We ran HSE06 on SrRhNiGa2 (I-4m2) and found that its atomic volume is 18.8 Å3/atom.
We ran MACE-MPA-0 (machine-learned potential) on SrCa3SiGeO8 (C2) and found that its E_f is -2.94 eV atom⁻¹.
We ran PET-MAD-S 1.6 (machine-learned potential) on BaThF6 (Fm-3m, cubic) and found that its E_f is -4.28 eV atom⁻¹.
When Sn5C4Ge (Cm, monoclinic) is calculated with r²SCAN+SOC, the calculated E_gap is 0.00 eV.
We ran PBEsol on Na2LaBiTe4 (P2/m) and found that its static k value is 27.1.
We ran r2SCAN on HfTaSi2O7 (C2, monoclinic) and found that its average distance from the Ta site to its 6 nearest neighbors is 2.151 angstrom.
When T′-La2PdO4 (I4/mmm, tetragonal) (fixed La2CuO4 cell) is calculated with PBEsol+SOC, the DOS within ~0.2 eV of E_F is 0.429 states/eV per atom.
When Ca3SeC3 (P-6m2, hexagonal) (ε_[0001] = -0.75%, uniaxial) is calculated with r2SCAN, the lowest q = 0 optical phonon frequency ν_opt (minus sign if imaginary) is 88.63 1/cm.
When Ca2PdZn2 (Immm, orthorhombic) is calculated with HISS (remark: without LO-TO splitting), the highest optical phonon frequency at Γ is 234 1/cm.
We ran HISS on RuNi2Cu (P-6m2, hexagonal) and found that its DOS within ~0.2 eV of E_F is 0.569 states/eV per atom and its average Fermi velocity is 5.468 10⁵ m/s.
We ran r2SCAN on MgZn3S4 (R3m, rhombohedral) and found that its atomic volume is 20.3 Å3/atom.
When tetragonal zirconia (at a pressure of 20 GPa) is calculated with PBEsol (remark: without LO-TO splitting), the highest optical phonon frequency at Γ is 723 1/cm. Experiment gives ZrO2 (tetragonal, P42/nmc) at ambient pressure a highest zone-centre phonon of 648 cm⁻¹ (powder, Raman spectroscopy).
We ran HSE06+D3(BJ) on AgNCO (Cmcm, orthorhombic) and found that its lowest q = 0 optical phonon frequency ν_opt (minus sign if imaginary) is 17.48 1/cm.
We ran PBEsol+SOC on cubic chromium nitride and found that its DOS within ~0.4 eV of E_F is 0.913 states/eV per atom, its maximum spin magnetic moment on a single atom is 2.439 Bohr magnetons and its largest single-atom μ_orb (magnitude) is 0.036 Bohr magnetons. Experiment gives it an ordered moment of 2.4 μB (for Cr, in the orthorhombic phase below the Néel point, by neutron diffraction).
We ran PBEsol+SOC on Mn5Si (Cmmm, orthorhombic) and found that its magnetization M is 0.52 μB per atom.
When WRu3 (Pmmn, orthorhombic) is calculated with MACE-MPA-0 (machine-learned potential), the E_f is -0.05 eV atom⁻¹.